Computed values

With LAK, we obtain for body-centered cubic K an isotropic shear modulus of 1.28 GPa, an effective isotropic Young modulus Y of 3.46 GPa, an isotropic Poisson's ratio of 0.346, a second-order elastic constant C11 of 4.3 GPa, a second-order elastic constant C12 of 3.4 GPa and a second-order elastic constant C13 of 3.4 GPa. Experimentally, K (Im-3m) has a shear modulus of 1.3 GPa (bcc), a Young's modulus of 3.52 GPa, a Poisson's ratio of 0.381 (Voigt-Reuss-Hill average of measured elastic constants), a C11 of 3.7 GPa (300 K) and a C12 of 3.1 GPa (bcc, 298 K). Calculations on alpha-GeTe (R3m) with revTPSS yield an isotropic shear modulus of 29.8 GPa, an effective isotropic Young modulus Y of 70.5 GPa, an isotropic Poisson's ratio of 0.184, a second-order elastic constant C11 of 95.8 GPa, a second-order elastic constant C12 of 16.2 GPa and a second-order elastic constant C13 of 21.7 GPa. When GeTe (R3m) is measured, the shear modulus is 23.4 GPa (ultrasonic pulse-echo time of flight), the Young's modulus is 58.5 GPa (rhombohedral, ceramic, 300 K, derived from ultrasonic sound velocities) and the Poisson's ratio is 0.25 (rhombohedral, ceramic, 300 K, derived from ultrasonic sound velocities). With r²SCAN+D3, we obtain for MgCu2 (Fd-3m) an isotropic shear modulus of 44.4 GPa, an effective isotropic Young modulus Y of 117 GPa, an isotropic Poisson's ratio of 0.323, a second-order elastic constant C11 of 157 GPa, a second-order elastic constant C12 of 87.8 GPa and a second-order elastic constant C13 of 87.8 GPa. Experiment gives it a shear modulus of 36 GPa (Voigt average from measured stiffnesses), a C11 of 123 GPa and a C12 of 71.7 GPa. With SCAN, we obtain for rock-salt INa an isotropic shear modulus of 10.1 GPa, a second-order elastic constant C12 of 8.2 GPa and a second-order elastic constant C13 of 8.2 GPa. In the lab, INa (Fm-3m) shows a shear modulus of 8.4 GPa and a C12 of 8.8 GPa (295 K). With optB88-vdW, we obtain for Li (Im-3m) an isotropic shear modulus of 4.46 GPa, an effective isotropic Young modulus Y of 12.1 GPa, an isotropic Poisson's ratio of 0.355, a second-order elastic constant C11 of 14.9 GPa, a second-order elastic constant C12 of 13.4 GPa and a second-order elastic constant C13 of 13.4 GPa. Measurements on it find a shear modulus of 4.3 GPa (bcc), a Young's modulus of 11 GPa (bcc, 298 K), a Poisson's ratio of 0.3734 (cubic, 298 K), a C11 of 13.5 GPa (cubic, single crystal, 298 K, adiabatic) and a C12 of 11.2 GPa (298 K, EBSD-coupled nanoindentation). With optB86b-vdW, we obtain for Rb (Im-3m) an isotropic shear modulus of 0.979 GPa, an effective isotropic Young modulus Y of 2.66 GPa, an isotropic Poisson's ratio of 0.357, a second-order elastic constant C11 of 3.5 GPa, a second-order elastic constant C12 of 2.9 GPa and a second-order elastic constant C13 of 2.9 GPa. In experiments on Rb (Im-3m), the shear modulus is 0.91 GPa (bcc, 298 K, annealed), the Young's modulus is 2.35 GPa (bcc, 300 K, annealed), the Poisson's ratio is 0.3 (bcc, 298 K), the C11 is 2.96 GPa (single crystal, 298 K) and the C12 is 2.5 GPa (cubic, single crystal, 170 K). Calculations on body-centered cubic Na with revTPSS yield an isotropic shear modulus of 2.84 GPa, an effective isotropic Young modulus Y of 7.57 GPa, an isotropic Poisson's ratio of 0.333, a second-order elastic constant C11 of 8.5 GPa, a second-order elastic constant C12 of 7.0 GPa and a second-order elastic constant C13 of 7.0 GPa. In experiments on Na (Im-3m), the shear modulus is 2.1 GPa (Voigt-Reuss-Hill average of measured elastic constants), the Young's modulus is 6.8 GPa (bcc, 298 K), the Poisson's ratio is 0.34 (bcc, 298 K, annealed), the C11 is 7.6 GPa (single crystal) and the C12 is 6.22 GPa (bcc, single crystal). With SCAN, we obtain for rock-salt HLi an isotropic shear modulus of 44.7 GPa, an effective isotropic Young modulus Y of 94.9 GPa, an isotropic Poisson's ratio of 0.0621, a second-order elastic constant C11 of 83.6 GPa, a second-order elastic constant C12 of 12.4 GPa and a second-order elastic constant C13 of 12.4 GPa. Measurements on HLi (Fm-3m) find a shear modulus of 35 GPa (polycrystal, 298 K, 7Li isotope, ultrasound), a Young's modulus of 77.6 GPa (powder, ultrasonic pulse-echo), a Poisson's ratio of 0.106 (isotropic average of measured elastic constants), a C11 of 66.8 GPa (single crystal, 298 K, 7Li isotope, adiabatic) and a C12 of 14.93 GPa (single crystal, 298 K, 7Li isotope, adiabatic). With vdW-DF-cx, we obtain for hcp Y (P63/mmc) an isotropic shear modulus of 26.6 GPa, an effective isotropic Young modulus Y of 66.1 GPa, an isotropic Poisson's ratio of 0.240, a second-order elastic constant C11 of 76.4 GPa and a second-order elastic constant C12 of 24.2 GPa. As measured, it has a shear modulus of 25.5 GPa (α), a Young's modulus of 66.1 GPa, a Poisson's ratio of 0.265 (hcp), a C11 of 77.9 GPa (hcp, single crystal, 300 K) and a C12 of 28.5 GPa (hcp, single crystal, 350 K).